crystal  space group  case  functional  remark  result  measured
Li₄RaSb₂  R3̄m  (0001) in-plane biaxial strain of +1%  hybrid DFT (HSE06)  -  lowest optical phonon at the zone centre (negative if imaginary) 59.16 cm⁻¹  -
In₅NP₄  R3m  -1.5% strain applied along the [0001] axis  DFT (PBEsol)  without LO-TO splitting  highest zone-center phonon frequency 499 cm⁻¹  -
AuCl₃CsK₃  Pm3̄m  +3% biaxial strain parallel to (111), zero out-of-plane strain  DFT (r2SCAN)  -  calculated band gap 4.08 eV  -
CuF₄Mg  P2₁/c  -  hybrid DFT (HSE06)  -  lattice constant a 5.460 Å; lattice constant b 4.638 Å; lattice constant c 5.725 Å; density 4.016 g/cm³; mean distance to the nearest neighbour 1.931 Å; β of the conventional cell 110.8 °  -
Fe5Ga  Cmmm  -0.8% biaxial strain in the (001) plane  DFT (PBEsol)  without LO-TO splitting  highest zone-center phonon frequency 318 cm⁻¹  -
Co3RuPd4Si4  I-42m  -  hybrid DFT (HSE06)  -  volume 13.3 Å³ per atom  -
CuLi₃Ni₈  P3̄m1  -  DFT (PBEsol)  -  net magnetic moment 0.25 μB per atom  -
F₆Ge₄S  R3  -  HSE06+D3(BJ)  -  calculated smallest direct gap 4.287 eV; shear modulus (Hill average) 5.73 GPa; Young's modulus (Hill average) 14.84 GPa; elastic constant C11 25.60 GPa; elastic constant C12 13.03 GPa; elastic constant C13 9.44 GPa  -
CaSn5Te6  C2/m  -  WC  -  mean electron effective mass 0.13 electron masses  -
CaCo₂Zr₂  I4/mmm  -  DFT (r2SCAN)  -  volume 19.8 Å³ per atom  -
As₄Ba₂In₂Sr  C2/m  -  SOGGA  -  formation energy -0.82 eV per atom  -
D03 Fe3Ga  Fm-3m  -  DFT (PBEsol)  -  density of states within about 0.2 eV of the Fermi level 0.820 states/eV per atom; mean Fermi velocity 2.551 10⁵ m/s; spin polarisation near the Fermi level -38.95 %; largest spin moment on one atom 2.412 μB  ordered moment 2.5 μB (for Fe)
MgNi2B2  I4/mmm  -  MACE-MPA-0 (machine-learned potential)  -  elastic constant C44 87.99 GPa; Poisson's ratio (Hill average) 0.280; longitudinal speed of sound in a polycrystal 7.224 km/s; transverse speed of sound in a polycrystal 3.991 km/s; elastic Debye temperature 617.7 K  -
AlInSbBi  Pmm2  -2.4% biaxial strain in the (010) plane, other dimensions held  DFT (PBEsol)  -  lowest optical phonon at the zone centre (negative if imaginary) 19.89 cm⁻¹  -
Co3Ga2B2  Cmmm  on the lattice of Co3Al2B2  hybrid DFT (HSE06)  -  density of states within about 0.2 eV of the Fermi level 0.352 states/eV per atom  -
Ca₃CdO₄  Cmmm  -  r2SCAN+D3(BJ)-ATM  -  mean electronic relative permittivity 3.884; long-wavelength refractive index (mean over directions) 1.971  -
GeO₂  Pbca  fixed TiO₂ cell  HSE12  -  calculated smallest direct gap 3.379 eV  unstrained GeO2 (rutile, P42/mnm): band gap 4.6 eV (single crystal, spectroscopic ellipsometry)
Sn4N4At3Br  Fmm2  -  HSE06+D3(BJ)  -  volume 23.2 Å³ per atom  -
Al₅NbPtTi  Pmm2  -  DFT (r2SCAN)  -  density of states within about 0.2 eV of the Fermi level 0.458 states/eV per atom  -
Cd₃MgSe₄  P4̄3m  -  DFT (r2SCAN)  -  shear modulus (Hill average) 15.81 GPa; Young's modulus (Hill average) 43.03 GPa; highest zone-centre vibration of the computed cell 276.6 cm⁻¹; energy of mixing from MgSe and CdSe in the F-43m structure 1.735 meV/atom; Poisson's ratio (Hill average) 0.361; longitudinal speed of sound in a polycrystal 3.815 km/s  -
CdF₆Pd  R3̄  -  DFT (LDA)  -  volume 12.5 Å³ per atom  volume 13.40 Å³/atom (diffraction)
CaCrO4  I41/amd  -  DFT (PBEsol)  -  shear modulus (Hill average) 29.47 GPa; Young's modulus (Hill average) 78.48 GPa; elastic constant C11 143.8 GPa; elastic constant C12 23.12 GPa; elastic constant C13 47.63 GPa; elastic constant C33 187.8 GPa  -
IrPt₃  Pmmm  -  DFT (PBEsol)  -  formation energy 0.06 eV per atom  -
AlSn3Cu2  Fmm2  -3.6% uniaxial strain along [010]  DFT (LDA)  without LO-TO splitting  highest zone-center phonon frequency 204 cm⁻¹  -